DFT results

formula & space group & case & functional & remark & result & experiment \\
\hline
Ca3P2 & P-3m1 & +1% uniaxial strain along [11-20] & GW (G0W0 from PBE) & - & computed bandgap energy 1.7 eV & - \\
TaSnSi & P3212 & - & r2SCAN & - & electronic DOS in a window of about ±0.2 eV centered on the Fermi energy 0.398 states/eV per atom & - \\
In1 S1 & - & 2D sheet, -0.75% uniaxial strain in its plane, at right angles to a shortest lattice vector & HSE06@PBE & - & ionization energy 6.9 eV & - \\
As2 Fe1 Pd1 Se2 & P2$_{1}$, no. 4 & - & PBEsol & - & shortest Se–neighbor distance in the first coordination shell 2.324 angstrom; d$_{max}$ from Se to its first coordination shell 2.584 angstrom & - \\
Cs2HgTe2 & Pbam & - & HSE06@PBE & - & computed minimum direct energy gap 2.559 eV & - \\
rock-salt SrO & Fm-3m & - & r2SCAN & - & compression modulus 94 GPa & bulk modulus 89.26 GPa (rock salt, single crystal, 298 K, isothermal, ultrasonic pulse) \\
Ga1 O4 V1 & Cmmm, no. 65 & on the lattice of AlVO4 & AM05 & - & hole effective mass (harmonic mean over directions) 1.688 m0 & - \\
C1 Si1 & P3m1, no. 156 & -1.2% biaxial strain in the (10-10) plane & EDIP (force field) & - & atomic volume 10 Å³ per atom & unstrained C1 Si1 (R3m): volume 10.33 Å³/atom (diffraction) \\
tau-MnAl & P4/mmm, no. 123 & on the lattice of MnGa & LDA & - & magnetic moment per atom 1.1 μ_B/atom & - \\
cubic SrRuO3 & Pm-3m & - & PBE & not the ground state & electronic DOS in a window of about ±0.2 eV centered on the Fermi energy 0.410 states/eV per atom; spin polarization ratio near the Fermi energy -8.84 %; largest on-site spin moment 1.423 Bohr magnetons & SrRuO3 (perovskite, Pnma): ordered moment 1.4 μB (for Ru, neutron diffraction) \\
ordered AlP$_{0.5}$As$_{0.5}$ & R3m, no. 160 & - & PBEsol & - & atomic volume 22 Å³ per atom & - \\
LuYAl2O6 & I-42m & - & PBEsol & - & hole effective mass (harmonic mean over directions) 0.996 m0 & - \\
Mg2SSe & P4/mmm & -1.5% uniaxial strain along [110] & WC & - & hole effective mass (harmonic mean over directions) 0.408 m0 & - \\
Br1 Cu1 & P4/nmm, no. 129 & on the lattice of CuI & LDA & without LO-TO splitting & highest phonon wavenumber at q = 0 (without LO–TO splitting) 156 1/cm & unstrained Br1 Cu1 (F-43m): highest zone-centre phonon 135 cm⁻¹ (77 K, inelastic neutron scattering) \\
double perovskite Ba$_{2}$NiWO$_{6}$ & - & - & LDA & - & magnetic moment per atom 0.2 μ_B/atom & - \\
Al1 Ga4 In1 P6 & Cm, no. 8 & - & PET-OMat-S (machine-learned potential) & - & compression modulus 72 GPa & - \\
ordered ZnS$_{0.75}$Se$_{0.25}$ & P3m1, no. 156 & - & PBEsol & - & computed minimum direct energy gap 1.360 eV & - \\
ordered Ga$_{0.5}$Al$_{0.5}$Sb & P-4m2, no. 115 & - & MACE-MPA-0 (machine-learned potential) & - & Voigt–Reuss–Hill shear modulus 25.76 GPa; isotropic Young's modulus in the Voigt–Reuss–Hill (VRH) scheme 66.25 GPa; elastic constant C$_{11}$ 93.04 GPa; elastic constant C$_{12}$ 21.75 GPa; elastic constant C$_{13}$ 40.37 GPa; elastic constant C$_{33}$ 72.67 GPa & - \\
Zn & Fmmm & - & optB88-vdW & - & compression modulus 57 GPa & Zn (P63/mmc): bulk modulus 68.3 GPa (single crystal, 295 K) \\
Nb1 O2 & - & 2D sheet, +0.8% uniaxial strain along a shortest lattice vector & PBEsol & doubtful: the cells may differ in a second way, such as a distortion that only some of them made, so their differences needn't come from the stated change & vacuum work function 7.1 eV & - \\
vacancy-ordered double perovskite Rb$_{2}$SnCl$_{6}$ & Fm-3m, no. 225 & +3% uniaxial strain along [110] & MACE-MPA-0 (machine-learned potential) & - & elastic strain energy 0.936 meV atom⁻¹; uniaxial normal stress (compression negative) 0.304 GPa & - \\
Mo1 Re1 S4 & - & 2D sheet, -1.5% biaxial strain in its plane & PBE & - & average nearest-neighbor distance 2.394 angstrom; thickness d from the bottommost to the topmost atom 3.325 angstrom; shortest Re–neighbor distance in the first coordination shell 2.380 angstrom; d$_{max}$ from Re to its first coordination shell 2.410 angstrom & - \\
Hf1 Se2 & - & 2D sheet, +0.8% biaxial strain in its plane & PBEsol & - & min. optical phonon freq. at Γ (imag. as negative) 96.50 1/cm & - \\
ordered W$_{0.5}$Mo$_{0.5}$B$_{2}$ & R-3m, no. 166 & - & PBEsol & - & lattice parameter a 2.999 angstrom; unit cell dimension c 41.71 angstrom; density ρ 9.907 g/cc; average nearest-neighbor distance 1.930 angstrom; shortest W–neighbor distance in the first coordination shell 2.208 angstrom; d$_{max}$ from W to its first coordination shell 2.372 angstrom & - \\